Simulation summary

Pm4N2S3 (C2/m, No. 12) / DFT-r2SCAN / atomic volume 23 Å³ per atom
NbNi3Pt4 (I4/mmm, No. 139) / DFT-r2SCAN / atomic volume 14 Å³ per atom
vanadium(II) bromide (VBr2) (R-3m, No. 166) / r2SCAN+U+rVV10 / atomic volume 26 Å³ per atom
Y6Zn5Al (Cmmm) / DFT-r2SCAN / atomic volume 23 Å³ per atom
BaSnGe (P63/mmc, No. 194) / DFT-r2SCAN / atomic volume 32 Å³ per atom
RhPdCuIn (F-43m, No. 216) / DFT-r2SCAN / atomic volume 15 Å³ per atom
C12H16Br2N2Na2O7S2 (C2, No. 5) / r2SCAN+rVV10 / atomic volume 11 Å³ per atom [measured: volume = 11.92 Å³/atom (293 K, diffraction)]
CePdIn4 (Cmcm) / DFT-r2SCAN / atomic volume 24 Å³ per atom
Sc7IrBr12 (R-3, No. 148) / r2SCAN+rVV10 / atomic volume 27 Å³ per atom
iron tetrafluoride (FeF4) (P21/c, No. 14) / r2SCAN+U+rVV10 / atomic volume 12 Å³ per atom
Os3Sn7 (Im-3m) / DFT-r2SCAN / atomic volume 21 Å³ per atom
V12Ga3P (Pmmm, No. 47) / DFT-r2SCAN / atomic volume 13 Å³ per atom
Cu2NiInS4 (I-42m, No. 121) / DFT-r2SCAN / atomic volume 19 Å³ per atom
TbFe4Al9Si6 (P42/nmc) / DFT-r2SCAN / atomic volume 14 Å³ per atom [measured: volume = 14.41 Å³/atom (298 K, diffraction)]
Y4Mg3Pt2 (P2/m, No. 10) / DFT-r2SCAN / atomic volume 25 Å³ per atom
BaCoGa3 (Pm-3m) / DFT-r2SCAN / atomic volume 21 Å³ per atom
KMnCrSe3 (P21/m, No. 11) / DFT-r2SCAN / atomic volume 25 Å³ per atom
CdScF5 (C2/c, No. 15) / DFT-r2SCAN / atomic volume 15 Å³ per atom
Rh4Pd2In2C (P4/mmm, No. 123) / DFT-r2SCAN / atomic volume 15 Å³ per atom
Na2AgMnF8 (Cmmm, No. 65) / r2SCAN+U / atomic volume 13 Å³ per atom
C20H16Cl2N4O8Pt (P-1, No. 2) / r2SCAN+rVV10 / atomic volume 10 Å³ per atom
YZn2Ga2 (I4/mmm, No. 139) / DFT-r2SCAN / atomic volume 18 Å³ per atom
CdBeTe2 (Cm, No. 8) / r2SCAN+rVV10 / atomic volume 28 Å³ per atom
Ni5O8 (Imm2, No. 44) / r2SCAN+U / atomic volume 10 Å³ per atom